Simulation summary

r²SCAN+U gives CoFe3O6 (P-1) a mean atomic volume of 10.1 Å³ per atom.

r²SCAN predicts that 1T-MnS2 (No. 164) has a volumetric mass density of 3.38 g/cm3 and a cohesive energy Ec of 3.83 eV/atom. As measured, MnS2 (pyrite type (C2), Pa-3) has a density of 3.465 g/cm³.

PBE gives VNbS2 (No. 164) a mean atomic volume of 14.6 Å³ per atom.

r²SCAN+rVV10 predicts that Eu2SiO4 (No. 11) has a mean atomic volume of 14.3 Å³ per atom. Measurements on Eu2SiO4 (Pnma) find a volume of 14.10 Å³/atom (diffraction).

r²SCAN0 gives Be2MgF6 (No. 5) a theoretical smallest direct band-gap energy Eg,dir of 11.16 eV and a volumetric mass density of 2.26 g/cm3.

r²SCAN predicts that Ni4CuO5 (No. 12) has an E_f of -1.06 eV/atom.

r²SCAN predicts that Ni3Nb2Sb3 (No. 44) has a mean atomic volume of 19.2 Å³ per atom.

HSE06 gives InLiK2F6 (No. 225) a theoretical VBM–CBM gap of 7.81 eV.

HSEsol gives AuCuRb2Br6 (No. 12) a mean atomic volume of 31.2 Å³ per atom.

r²SCAN predicts that NaNpO5B (No. 194) has a volumetric mass density of 6.10 g/cm3, an energy above the convex hull of competing phases of 65 meV atom⁻¹ and a cohesive energy Ec of 5.92 eV/atom.

r²SCAN gives Mn3CrLi5P4 (No. 8) a net magnetization of 0.00 μB per atom.

r²SCAN+rVV10 predicts that Tl2BO4F (No. 164) has an E_f of -1.27 eV/atom.

a learned potential, on a structure that the potential relaxed and DFT didn't gives TlLi3O3 (No. 8) a volume of the MLFF-optimized structure without DFT optimization of 11.43 Å³ per atom, a MLIP formation energy (MLIP-relaxed structure, no DFT relaxation) of -1.581 eV/atom and a ΔE_MLIP vs. competing phases (MLIP-relaxed, not DFT-relaxed) of 88 meV atom⁻¹.

r²SCAN gives Ni6MoSc (No. 25) a bulk modulus K of 201 GPa.

PBEsol predicts that Cu3Li (No. 123) has a mean atomic volume of 11.8 Å³ per atom.

PBE predicts that Os4RuWTa2B2 (No. 127) has a mean atomic volume of 13.5 Å³ per atom.